Computed values

* Sb₂Si₃O₉ (#176): HSE06+D3 volume 13.3 Å³/atom
* ZnMnSi₂O₆ (#15): HSE06 theoretical band gap 4.25 eV
* Y₅SiTe₄ (#87): r2SCAN+rVV10 volume 28.4 Å³/atom
* MgZr₃Co₈ (#160): r²SCAN theoretical band gap 0.00 eV
* CoNi₆Al (#225), double counting: fixed, bands: r2scan, kelvin: 600: r2SCAN+DMFT at 600 K with a fixed double counting, paramagnetic, with an assumed rate for phonons resistivity at 600 K by DMFT 37.2 μΩ cm
* CdTi₂O₅ (#63): HSE06 formation energy -2.63 eV/atom
* (110) fcc In surface: r2SCAN+rVV10 work function 4.00 eV; vs experimental value: In (phase not stated): work function 4.12 eV (polycrystal or average over low-index faces)
* alpha-hexacelsian (BaAl₂Si₂O₈): r²SCAN theoretical least direct gap 5.73 eV
* Ag₆VF₁₂ (#148): Meep, on r2SCAN wire-grid extinction ratio at 248 nm 5.8 dB, wire-grid transmittance at 248 nm 63 %
* Mn₅Fe₃ (#65): r2SCAN+DMFT at 600 K with a fixed double counting resistivity's change with a tenth of the assumed scattering rate 14 %, paramagnet's power factor at 600 K by DMFT 0.0 μW/(cm K²), paramagnet's electronic thermal conductivity at 600 K by DMFT 20.7 W/(m K)
* MoPt₄ (#87): derived from Eliashberg theory (on r2SCAN's linear response, with PBEsol's spin-orbit correction) depairing current density without defects 0.00 MA/cm²
* Sr₃Zr₂O₇ (#63): r2SCAN with the gap of HSE06, with independent particles highest principal long-wave refractive index 1.95, energy of the single oscillator that stands for its dispersion 9.6 eV
* LiCu2Se2 (P-3m1): phonons alone in r2SCAN, at 300 K mean free path of electrons at 300 K in r2SCAN 3.7 nm
* Ca₃Ge₂As₄ (#14): r2SCAN+rVV10 volume 24.3 Å³/atom; vs experimental value: volume 24.41 Å³/atom (diffraction)
* Ti₃N₂ (#12): r²SCAN net magnetic moment 0.00 μB/atom
* PNF₂ (#36): optB86b-vdW density 2.50 g/cm³, energy above competing phases -79 meV/atom; vs experimental value: PNF2 (monoclinic, high-temperature form, P21/c): density 2.22 g/cm³ (X-ray)